DFT results

crystal; symmetry; case; theory; remark; result; observed
Mg2O5Zn3; Cm, no. 8; -; DFT (PBEsol); without LO-TO splitting; highest optical phonon frequency at Γ 575 cm-1; -
CN2Zn; R-3m, no. 166; -0.8% biaxial strain in the (11-20) plane; mBEEF; -; "E(ε) − E(0) 0.946 meV atom⁻¹; avg. in-plane stress (+ = tension) -1.695 GPa"; -
InSc2Te; R3m, no. 160; -; DFT (PBEsol); -; frequency of the lowest Γ-point optical mode (negative values denote imaginary frequencies) 77.81 cm-1; -
Mg2O4Pd; Cmmm, no. 65; -; r2SCAN meta-GGA; without LO-TO splitting; highest optical phonon frequency at Γ 608 cm-1; -
B33 HfNi; -; -; PET-OMat-S (machine-learned potential); -; formation energy -0.53 eV atom⁻¹; formation enthalpy = -96.7 kJ/mol (by direct synthesis calorimetry)
AsBSi2; I-42d, no. 122; -; evGW0@r²SCAN; -; calculated smallest valence-to-conduction band gap at the same k-point 0.655 eV; -
Mo3PtRh2; P3m1, no. 156; -; SevenNet-l3i5 (machine-learned potential); -; B0 241 GPa; -
Ta3W2Mo; P4/mmm; -; PET-OMat-S (machine-learned potential); -; average volume per atom 17.0 Å³/atom; -
HfMo2Pt2Ti3; I4mm, no. 107; +2.4% biaxial strain in the (110) plane; r²SCAN+SOC; -; calculated band-gap energy 0.00 eV; -
Y2IrNi3; R-3m; -; DFT (PBEsol); doubtful; "Drude plasma energy ħω_p averaged over directions 3.648 eV; free-carrier plasma energy in the ab plane 3.642 eV; free-carrier plasma energy in the c direction 3.661 eV"; -
MoRu4Al3; P4/mmm; -; DFT (PBEsol); -; frequency of the lowest Γ-point optical mode (negative values denote imaginary frequencies) 141.2 cm-1; -
N2SiZn; R3m, no. 160; at 15 GPa; PBE0; -; calculated band-gap energy 2.85 eV; -
BiIn2Sb; I-42d, no. 122; -; DFT-LDA; -; average volume per atom 34.8 Å³/atom; -
Fr2CuAgTiS4; C222; -1% uniaxial strain along [010]; Hartree-Fock; -; calculated band-gap energy 8.88 eV; -
Al3As4In2P; I-4m2, no. 119; -; DFT (PBEsol); without LO-TO splitting; highest optical phonon frequency at Γ 402 cm-1; -
Ga2Al4N3As3; Cm; -0.8% uniaxial strain along [100]; PET-MAD-S 1.6 (machine-learned potential); -; frequency of the lowest Γ-point optical mode (negative values denote imaginary frequencies) 69.00 cm-1; -